We ran PBEsol on diamond-cubic Ge (space group Fd-3m) (-1.5% biaxial strain in the (001) plane) (remark: doubtful: the gap is so narrow that the bands may be crossed or inverted) and found that its calculated smallest direct gap is 0.018 eV.

When KNa2CuO2 (space group I4mm) (12 GPa) is calculated with PBEsol, the calculated smallest direct gap is 2.307 eV.

In experiments on C (diamond, Fd-3m) at ambient pressure, the smallest direct gap is 7.02 eV (single crystal, 295 K, reflectance). When diamond (carbon) (4 GPa) is calculated with HSE06@PBE, the calculated smallest direct gap is 6.981 eV.

When AlB2N2P (space group I-4m2) (+2.4% biaxial strain in the (001) plane, other dimensions held) is calculated with PBEsol, the calculated smallest direct gap is 1.171 eV.

Experiment gives CaS (Fm-3m) a smallest direct gap of 5.34 eV (NaCl type, single crystal, 2 K, direct gap at X point). We ran GW (G₀W₀@PBE) on rock-salt calcium sulfide (space group Fm-3m) and found that its calculated smallest direct gap is 4.991 eV.

When unstrained SiC (3C, F-43m) is measured, the smallest direct gap is 6.0 eV (298 K). We ran HSE06 on 3C-SiC (space group F-43m) (-3% uniaxial strain along [001]) and found that its calculated smallest direct gap is 5.740 eV.

When B3N2As (space group I-4m2) (under biaxial strain of +1.6% in the (001) plane) is calculated with HSE06, the calculated smallest direct gap is 2.005 eV.

When InAl2N3 (space group P3m1) is calculated with HSE06@PBE, the calculated smallest direct gap is 2.306 eV.

In experiments on AlAs (F-43m), the smallest direct gap is 2.95 eV (cubic). We ran GW (G₀W₀@PBE) on zinc-blende aluminum arsenide and found that its calculated smallest direct gap is 2.996 eV.

We ran optB88-vdW on AgScO2 (space group P63/mmc) and found that its calculated smallest direct gap is 2.801 eV.

We ran GW (G₀W₀@PBEsol) on GaAlN2 (space group P4/mmm) and found that its calculated smallest direct gap is 3.570 eV.

Experiment gives unstrained CdTe (F-43m) a band gap of 1.4 eV (298 K, direct). When zinc-blende cadmium telluride (under biaxial strain of +2% in the (001) plane) is calculated with GW (G₀W₀@PBEsol), the calculated smallest direct gap is 1.177 eV.

When LiBGeO4 (space group I-4) (under biaxial strain of +1.6% in the (001) plane) is calculated with HSE06@PBE, the calculated smallest direct gap is 6.815 eV.

As measured, LiI (Fm-3m) has a band gap of 6.0 eV. We ran GW (G₀W₀@PBE) on NaCl-type lithium iodide and found that its calculated smallest direct gap is 6.103 eV.

We ran HSE06 on Na2PtH4 (space group I4/mmm) (+2% biaxial (001) strain at constant perpendicular cell length) and found that its calculated smallest direct gap is 3.275 eV.

In the lab, unstrained SiO2 (P42/mnm) shows an optical gap of 8.75 eV (single crystal, 290 K, optical absorption threshold). We ran GW (G₀W₀@PBE) on alpha-quartz silica (under biaxial strain of +1.5% in the (0001) plane) and found that its calculated smallest direct gap is 9.135 eV.

When Al2AsSb (space group P-4m2) (uniaxially strained by +1.2% along [001]) is calculated with HSE06, the calculated smallest direct gap is 1.414 eV.

We ran HSE06 on InGa2N3 (space group P3m1) and found that its calculated smallest direct gap is 1.591 eV.

When PbTiO3 (space group P4mm) (at 4 GPa) is calculated with HSEsol, the calculated smallest direct gap is 2.968 eV.

When In2AlP2As (space group I-4m2) is calculated with GW (G₀W₀@PBE), the calculated smallest direct gap is 1.580 eV.

When In3AlN4 (space group P3m1) is calculated with PBEsol, the calculated smallest direct gap is 0.224 eV.

When InBN2 (space group P-4m2) (under biaxial strain of +0.5% in the (001) plane) is calculated with GW (G₀W₀@PBEsol), the calculated smallest direct gap is 1.647 eV.

When TiSiC2 (space group R3m) (uniaxially strained by +2% along [1-100]) is calculated with r²SCAN0, the calculated smallest direct gap is 3.128 eV.

As measured, BaMoO4 (I41/a) has an optical gap of 4.3 eV (scheelite, powder, solid-state synthesis at 900 C, crystallite size 154 nm, UV-Vis absorption). We ran HSE06@PBE on scheelite-type barium molybdate and found that its calculated smallest direct gap is 5.867 eV.